Calculated properties

orthorhombic TaNi3 by DFT-PBEsol (remark: without LO-TO splitting) → highest phonon wavenumber at q = 0 (without LO–TO splitting) 270 cm-1
NaDyS2 (space group R-3m), -1% biaxial strain in the (11-20) plane by DFT-PBEsol (remark: without LO-TO splitting) → highest phonon wavenumber at q = 0 (without LO–TO splitting) 268 cm-1
VPd3 (space group Pm-3m), +2.4% biaxial strain in the (111) plane by DFT-PBEsol (remark: not the ground state; without LO-TO splitting) → highest phonon wavenumber at q = 0 (without LO–TO splitting) 218 cm-1
Ti3Ta3C4Si2 (space group P3m1) by PET-OMAD-S (machine-learned potential) (remark: without LO-TO splitting) → highest phonon wavenumber at q = 0 (without LO–TO splitting) 669 cm-1
L1₂-ordered Pd3Ag by DFT-PBEsol (remark: without LO-TO splitting) → highest phonon wavenumber at q = 0 (without LO–TO splitting) 220 cm-1
Zr2Sn2PtS10 (space group P-3m1), at 0.5 GPa by PET-OMat-S+D3(BJ) (machine-learned potential) (remark: without LO-TO splitting) → highest phonon wavenumber at q = 0 (without LO–TO splitting) 367 cm-1
MgZr6Sn (space group P-6m2) by DFT-PBEsol (remark: without LO-TO splitting) → highest phonon wavenumber at q = 0 (without LO–TO splitting) 266 cm-1
K2YBiS4 (space group P2/m), +1.5% uniaxial strain along [100] by DFT-HSE06 (remark: without LO-TO splitting) → highest phonon wavenumber at q = 0 (without LO–TO splitting) 266 cm-1
3R-TaSe2, +3% shear strain between [1-100] and [11-20] by rVV10 (remark: without LO-TO splitting) → highest phonon wavenumber at q = 0 (without LO–TO splitting) 237 cm-1
Si7C (space group I-42m), at 7.5 GPa by DFT-PBEsol (remark: without LO-TO splitting) → highest phonon wavenumber at q = 0 (without LO–TO splitting) 759 cm-1
BN (space group F-43m), +1.2% uniaxial strain along [001] by DFT-r2SCAN (remark: without LO-TO splitting) → highest phonon wavenumber at q = 0 (without LO–TO splitting) 1036 cm-1 [measured: unstrained BN (zinc blende, F-43m): highest zone-centre phonon = 1055 cm⁻¹ (UV Raman)]
InAl3AsSb3 (space group Cm), +3% biaxial strain in the (001) plane, other dimensions held by DFT-HSE06 (remark: without LO-TO splitting) → highest phonon wavenumber at q = 0 (without LO–TO splitting) 316 cm-1
SbO2 (space group C2/m) by r2SCAN+D3(BJ) (remark: without LO-TO splitting) → highest phonon wavenumber at q = 0 (without LO–TO splitting) 870 cm-1
CsScMnCl6 (space group P312) by MACE-MPA-0 (machine-learned potential) (remark: without LO-TO splitting) → highest phonon wavenumber at q = 0 (without LO–TO splitting) 279 cm-1
MgSnN2 (space group I4_1/amd) by SG4 (remark: without LO-TO splitting) → highest phonon wavenumber at q = 0 (without LO–TO splitting) 581 cm-1
CsNa2CeCl6 (space group R3) by DFT-PBEsol (remark: without LO-TO splitting) → highest phonon wavenumber at q = 0 (without LO–TO splitting) 248 cm-1
ordered Mg0.25Zn0.75O (space group P-4m2) by DFT-r2SCAN (remark: without LO-TO splitting) → highest phonon wavenumber at q = 0 (without LO–TO splitting) 615 cm-1
ZnPd2Cu (space group Fm-3m), +1.6% biaxial strain in the (110) plane by DFT-r2SCAN (remark: without LO-TO splitting) → highest phonon wavenumber at q = 0 (without LO–TO splitting) 214 cm-1
CsCdInBr2Cl4 (space group C2) by PET-OMat-S (machine-learned potential) (remark: without LO-TO splitting) → highest phonon wavenumber at q = 0 (without LO–TO splitting) 241 cm-1
In2AlP2As (space group I-4m2) by PET-OMat-S (machine-learned potential) (remark: without LO-TO splitting) → highest phonon wavenumber at q = 0 (without LO–TO splitting) 386 cm-1
Rb2K2SeS (space group Pmn2_1), +1% biaxial strain in the (010) plane, other dimensions held by DFT-PBEsol (remark: without LO-TO splitting) → highest phonon wavenumber at q = 0 (without LO–TO splitting) 179 cm-1
Cs2Sn2O3 (space group R-3m) by DFT-r2SCAN (remark: without LO-TO splitting) → highest phonon wavenumber at q = 0 (without LO–TO splitting) 665 cm-1
Sn6STe5 (space group P-3m1) by SG4 (remark: without LO-TO splitting) → highest phonon wavenumber at q = 0 (without LO–TO splitting) 185 cm-1
B2Al4P5As (space group P3m1), +0.75% biaxial strain in the (0001) plane by DFT-r2SCAN (remark: without LO-TO splitting) → highest phonon wavenumber at q = 0 (without LO–TO splitting) 712 cm-1